First-principles data

When HfWO4 [Pc] (-1.5% biaxial strain in the (100) plane) is calculated with PBE, the volume is 11 A^3/atom.
When W3MoS8 [Pmm2] (-0.8% biaxial strain in the (010) plane) is calculated with PBE+D3(BJ), the volume is 17 A^3/atom.
We ran rSCAN on B1 indium monoantimonide (+1.5% biaxial strain in the (001) plane) and found that its volume is 29 A^3/atom. When unstrained InSb (F-43m) is measured, the volume is 33.98 Å³/atom (diffraction).
We ran SevenNet-l3i5 (machine-learned potential) on Ni4MgSi [P-6m2] and found that its volume is 12 A^3/atom.
We ran r2SCAN on K2BiAsSnS6 [P3] (+3% biaxial strain in the (0001) plane) and found that its volume is 28 A^3/atom.
We ran PBE on pyrochlore lanthanum dititanate (-3% uniaxial strain along [110]) and found that its volume is 13 A^3/atom. As measured, unstrained La2Ti2O7 (P21) has a volume of 12.65 Å³/atom (diffraction).
We ran PBE on LaLuAl2O6 [P4/mmm] (at 3 GPa) and found that its volume is 10 A^3/atom.
We ran LDA on LiPtCdGa [F-43m] and found that its volume is 15 A^3/atom.
When L12 MnPt3 (at 3 GPa) is calculated with r2SCAN, the volume is 15 A^3/atom. In experiments on MnPt3 (Pm-3m) at ambient pressure, the volume is 14.80 Å³/atom (diffraction).
We ran PET-MAD-S 1.6 (machine-learned potential) on In2GaAlSe6 [R3] (-1.5% uniaxial strain along [11-20]) and found that its volume is 23 A^3/atom.
We ran PET-OMat-S (machine-learned potential) on InGaS3 [C2/m] (+2% biaxial strain in the (100) plane) and found that its volume is 23 A^3/atom.
We ran PBEsol on cubic Cu2Se [Fm-3m] and found that its volume is 16 A^3/atom. Experimentally, Cu2Se (F-43m) has a volume of 16.60 Å³/atom (diffraction).
We ran PET-MAD-S 1.6+D3(BJ) (machine-learned potential) on Sn4PtS2Se8 [P-3m1] (at 6 GPa) and found that its volume is 22 A^3/atom.
We ran PBE+D3(BJ) on indium(II) telluride (InTe) [R3m] and found that its volume is 35 A^3/atom. In experiments on InTe (Fm-3m), the volume is 29.22 Å³/atom (diffraction).
When monoclinic hafnium(IV) oxide is calculated with SevenNet-0 (machine-learned potential), the volume is 12 A^3/atom. In the lab, it shows a volume of 11.53 Å³/atom (diffraction).
When MgCu2 [Fd-3m] (at 20 GPa) is calculated with RPBE, the volume is 13 A^3/atom. Experiment gives MgCu2 (Fd-3m) at ambient pressure a volume of 14.42 Å³/atom (diffraction).